Simulation summary

Cs2NaCoF6 [Fm-3m] by DFT-PBEsol -> spin polarisation in the vicinity of the Fermi level -100 %, largest local magnetic moment (spin contribution) 3.085 μB
LiAlTe2 [R3m] by DFT-PBEsol -> formation enthalpy -0.56 eV atom⁻¹
ReMoO6 [Pmm2], -4.5% uniaxial strain parallel to [010] by DFT-PBEsol -> maximum first-shell bond length around molybdenum 2.151 Å, average Poisson strain 1.196 %
PbSi2Ge3 [Cm], using the SnSi2Ge3 cell parameters by MACE-MPA-0 (machine-learned potential) -> bulk modulus B 68 GPa
3C-SiC, under biaxial strain of -1% in the (111) plane by DFT-PBE -> E(ε) − E(0) 4.024 meV atom⁻¹, average in-plane stress (σxx + σyy)/2 (tensile > 0) -6.003 GPa
WS3 [P6/mmm] by DFT-PBE -> cell volume per atom 28.0 Å³/atom
WS2 [P63/mmc], +1% biaxial strain in the (0001) plane by PBE+D3(BJ) -> theoretical energy gap 0.89 eV; vs experiment: unstrained WS2 (2H, P63/mmc): band gap 1.4 eV (bulk, indirect)
Mg2GeTiO6 [Cc] by DFT (LDA) -> effective mass of electrons 0.52 m_e
ordered Cd0.25Hg0.25Mg0.5Se [Pmm2], shear strain of +4.5% between the [010] and [100] directions by DFT-PBE -> mean NN distance 2.623 Å, shortest Cd–neighbor distance in the first coordination shell 2.680 Å, maximum first-shell bond length around cadmium 2.680 Å
ordered Zr0.5Ti0.5S2 [P-6m2] by DFT (LDA) (remark: doubtful) -> electronic density of states near the Fermi level (within about 0.2 eV) 0.357 states/eV per atom
WSSe [P-3m1], biaxially strained by +3% in the (0001) plane, cell otherwise fixed by PBE+D3(BJ) -> mean NN distance 2.474 Å, shortest W–neighbor distance in the first coordination shell 2.436 Å, maximum first-shell bond length around tungsten 2.550 Å
Pd2CuSn [P-6m2] by DFT-PBEsol -> formation enthalpy -0.14 eV atom⁻¹
V2RuCoSi2 [R-3m], under biaxial strain of -1% in the (0001) plane by SevenNet-0 (machine-learned potential) -> E(ε) − E(0) 1.521 meV atom⁻¹, average in-plane stress (σxx + σyy)/2 (tensile > 0) -1.405 GPa
ordered Ga0.5Al0.5P [P-4m2] by PET-OMAD-S (machine-learned potential) -> cell volume per atom 20.3 Å³/atom
CuO [P42/mmc], under biaxial strain of +1.6% in the (001) plane by PET-MAD-S 1.6 (machine-learned potential) -> cell volume per atom 10.9 Å³/atom; vs experiment: unstrained CuO (C2/c): volume 9.85 Å³/atom (diffraction)
rutile NiF2 by DFT-PBEsol (remark: doubtful) -> Hill-averaged shear modulus GH 41.02 GPa, aggregate Young's modulus Y (VRH) 111.1 GPa; vs experiment: shear modulus 45.9 GPa
ordered GeS0.75Se1.25 [C2], under biaxial strain of +1% in the (001) plane by PBE0@PBE -> theoretical lowest direct bandgap 3.480 eV
YPtSb [F-43m] by DFT-PBE -> theoretical energy gap 0.39 eV; vs experiment: band gap 0.16 eV (high-temperature resistivity)
PbSc2B2O7 [R32] by r²SCAN+rVV10 -> formation enthalpy -2.83 eV atom⁻¹
GeF2 [P212121], biaxially strained by +1% in the (100) plane, cell otherwise fixed by rev-vdW-DF2 -> hole eff. mass (directional harmonic avg.) 2.286 m_e, E(ε) − E(0) -0.241 meV atom⁻¹, average in-plane stress (σxx + σyy)/2 (tensile > 0) 0.441 GPa
Ni20B6Sn3 [Fm-3m] by DFT-PBEsol -> largest local magnetic moment (spin contribution) 0.048 μB
RuFeS4 [P2/m] by DFT-HSE06 -> theoretical lowest direct bandgap 2.287 eV
Ru2Ga [Cmmm] by MACE-MPA-0 (machine-learned potential) -> maximum zone-centre vibrational frequency of the computational cell 147.6 cm⁻¹
SnGeTe2, sheet by MACE-MPA-0 (machine-learned potential) (remark: doubtful: it includes the strain energy of another functional's geometry) -> formation enthalpy -0.15 eV atom⁻¹
ordered W0.75Mo0.25Se1.25Te0.75 [P3m1] by GLLB-SC -> effective mass of electrons 0.47 m_e
NbGe2 [Pnma] by MACE-MPA-0 (machine-learned potential) -> formation enthalpy -0.29 eV atom⁻¹; vs experiment: NbGe2 (P6222): formation enthalpy -20.8 kcal/mol, or -0.301 eV/atom (298 K)
YAgTi2O6 [Pmn21] by PW91 -> formation enthalpy -2.82 eV atom⁻¹
Li2CuGe [F-43m], using the Li2AuGe cell parameters by DFT-PBE -> electronic density of states near the Fermi level (within about 0.2 eV) 0.301 states/eV per atom, Fermi velocity averaged over the Fermi surface 8.506 10⁵ m/s, directionally averaged bare plasma frequency 6.224 eV, directionally averaged resistivity–mean free path product 11.20 10⁻¹⁶ Ω m²
Sn3S2Se4 [P3m1] by PET-OMAD-S+D3(BJ) (machine-learned potential) (remark: doubtful: it relaxed to a cell whose proportions differ from the given one's by over 8%; without LO-TO splitting) -> highest Γ-point phonon frequency 309 cm⁻¹
SrHfSb2Te2 [P4mm] by DFT-PBE (remark: without LO-TO splitting) -> highest Γ-point phonon frequency 147 cm⁻¹
CsMnPdF5 [Imma] by PBE+U -> formation enthalpy -2.50 eV atom⁻¹
MoSeTe [R3m] by PBE+D3(BJ) -> theoretical lowest direct bandgap 1.306 eV